First-principles data

LaY3Te6 in P21/m by r2SCAN+rVV10 => volume 33.3 Å³/atom
GdMgB5O10 in P21/c by r²SCAN => volume 9.0 Å³/atom
TbNiGa4 in Cmcm by r²SCAN => volume 16.8 Å³/atom
Ni3O2(BO3) in Pbam by r2SCAN+U => volume 9.1 Å³/atom
Fe2IrB in Cmcm by r²SCAN => volume 10.8 Å³/atom
RbPdH2F8 in P-1 by r²SCAN => volume 14.5 Å³/atom
Rb2CuF4 in Cmce by r²SCAN => volume 17.1 Å³/atom
Rh3B in Cmcm by r²SCAN => volume 12.0 Å³/atom
K2Li2PaTe4 in C2/m by r2SCAN+rVV10 => volume 32.1 Å³/atom
ordered Mg0.5Zn0.5Cu in Fm-3m by r²SCAN => volume 13.5 Å³/atom
K2LaSmSe4 in P2/m by r2SCAN+rVV10 => volume 30.7 Å³/atom
La2Rh3Pt in R-3m by r²SCAN => volume 19.0 Å³/atom
Ni6ZnAl8 in R-3 by r²SCAN => volume 13.5 Å³/atom
Ba4ZnTiTa2O12 in P4/mmm by r²SCAN => volume 13.4 Å³/atom
SrRu(BO3)2 in R-3 by r²SCAN => volume 11.5 Å³/atom
C6H6NBr in P21/m by r2SCAN+rVV10 => volume 10.8 Å³/atom [experiment: volume 11.43 Å³/atom (120 K, diffraction)]
Ba2PbYCu3O7 in Cm by r²SCAN => volume 14.9 Å³/atom
V3W3B8 in Pmm2 by r²SCAN => volume 9.1 Å³/atom
Ti3NbIn in Cmcm by r²SCAN => volume 18.4 Å³/atom
TaFeB3 in Cmcm by r²SCAN => volume 8.8 Å³/atom
molybdic oxide (MoO3) in Pc by r2SCAN+rVV10 => volume 12.7 Å³/atom [experiment: MoO3 (Pnma): volume 12.69 Å³/atom (diffraction)]
Sc4Ru3Pt in R-3m by r²SCAN => volume 16.5 Å³/atom
Sc3Sb2P in Fddd by r²SCAN => volume 23.1 Å³/atom
CsLuZnS3 in Cmcm by r2SCAN+rVV10 => volume 25.8 Å³/atom
LaNiSn in P-62m by r²SCAN => volume 22.1 Å³/atom
ordered In0.5Ga4.5Sn in P4/mmm by r²SCAN => volume 20.6 Å³/atom
RhGeS in P21 by r²SCAN => volume 16.4 Å³/atom
Rb2NpI4Cl2 in C2/m by r2SCAN+U => volume 41.0 Å³/atom
LaAu11Ga in C2/m by r²SCAN => volume 19.1 Å³/atom
YZn2Al in Cmcm by r²SCAN => volume 19.3 Å³/atom
Zr3Co8Al in P3m1 by r²SCAN => volume 13.5 Å³/atom
C9H14CuF3O3S in P-1 by r2SCAN+rVV10 => volume 9.3 Å³/atom